Simulation summary

formula; symmetry; case; method; result; expt.
SrSO4; Cmcm; -; r2SCAN; electronic dielectric permittivity ε_el (r2SCAN meta-GGA) 2.47; -
RbSb; P212121; -; HSE06; computed smallest valence-to-conduction band separation at the same k-point 1.13 eV; band gap 0.88 eV
La2MgZrO6; P21/c; -; r2SCAN; "ρ_calc 6.13 g/cm³; E_hull (compound itself excluded from the hull) 4 meV per atom; energy of cohesion 6.83 eV atom⁻¹"; -
BiZnO2Cl; P4mm; compare: mixture; PBEsol against the same mixture; ΔE vs. competing-phase mixture (PBEsol) 35 meV per atom; -
LiTlSnTe2; P4/nmm; -; r²SCAN+rVV10; net spin moment 0.00 Bohr magnetons per atom; -
Au2CuSn; P63/mmc; -; r2SCAN; "shear modulus of elasticity 14 GPa; elastic modulus 41 GPa"; -
Ti2MoIr3Ga3; P63/mmc; ISPIN = 1; PBE; enthalpy of formation -0.55 eV atom⁻¹; -
Ni2In-type MnPtGa; -; -; r2SCAN; volume 15.1 Å³ per atom; volume 15.08 Å³/atom (diffraction)